CdZnSe2 (No. 115), (001) biaxial strain, ε = +1%
functional: r2SCAN meta-GGA
volume: 25.8 Å3/atom

Sn2NF4Br (No. 47)
functional: DFT-LDA
volume: 20.6 Å3/atom

ZrTa2C3 (No. 11), ε_[001] = +1%, uniaxial
functional: SevenNet-0 (machine-learned potential)
volume: 11.8 Å3/atom

PdAuBi4Sb4 (No. 21)
functional: DFT (PBEsol)
volume: 26.8 Å3/atom

PtAu2CoSi4 (Pm)
functional: DFT (PBEsol)
volume: 14.9 Å3/atom

CoAl5 (No. 123)
functional: EAM (force field)
volume: 15.7 Å3/atom

beta-PtO2 (Pnnm), -2.4% biaxial strain in the (001) plane
functional: DFT (PBE)
volume: 10.7 Å3/atom

Pb2Ti4O9F2 (No. 12)
functional: DFT (PBEsol)
volume: 12.3 Å3/atom

Rh (Fm-3m)
functional: DFT (PBE)
volume: 14.0 Å3/atom
observed: volume 13.75 Å³/atom (diffraction)

Mg3Ag2Te4 (No. 215)
functional: DFT (PBEsol)
volume: 30.2 Å3/atom

Ga2AlAs3 (No. 156)
functional: DFT (PBEsol)
volume: 22.8 Å3/atom

D022 titanium trialuminide (No. 139)
functional: PW91
volume: 15.9 Å3/atom

Ti2WMoSi4 (No. 6), (001) biaxial strain, ε = +1%
functional: DFT-LDA
volume: 14.1 Å3/atom

HfZrO4 (P21), -1.6% biaxial strain in the (100) plane
functional: DFT (PBE)
volume: 11.6 Å3/atom

Cd2ZnSTe2 (Imm2), +1% biaxial strain in the (001) plane
functional: PET-OMat-S+D3(BJ) (machine-learned potential)
volume: 29.2 Å3/atom

α-strontium disilicide, (001) biaxial strain, ε = +2.25%
functional: SevenNet-0 (machine-learned potential)
volume: 23.5 Å3/atom
observed: unstrained SrSi2 (P4332): volume 23.26 Å³/atom (diffraction)

Cu2TlSe2 (No. 139)
functional: DFT (PBE)
volume: 21.9 Å3/atom

SrSi6N8 (No. 44), ε_[001] = -3%, uniaxial
functional: r2SCAN meta-GGA
volume: 11.5 Å3/atom
observed: unstrained SrSi6N8 (Imm2): volume 11.64 Å³/atom (diffraction)

WMoS3Se (No. 156), ε_[0001] = -3%, uniaxial
functional: GFN1-xTB (tight binding)
remark: doubtful: it relaxed to a cell whose proportions differ from the given one's by over 8%
volume: 17.3 Å3/atom

PtAuSn2 (No. 164)
functional: r2SCAN meta-GGA
volume: 21.5 Å3/atom

LaBiIn2O6 (No. 155)
functional: MACE-MPA-0 (machine-learned potential)
volume: 14.4 Å3/atom

Fe4RhCo3 (No. 123), external pressure of 6 GPa
functional: MACE-MPA-0 (machine-learned potential)
volume: 11.9 Å3/atom

NbTa2O6 (P-3m1)
functional: MACE-MPA-0 (machine-learned potential)
remark: doubtful: it relaxed to a cell whose proportions differ from the given one's by over 8%
volume: 10.6 Å3/atom

PdSn4 (No. 68)
functional: DFT (PBE)
volume: 24.9 Å3/atom
observed: volume 23.55 Å³/atom (diffraction)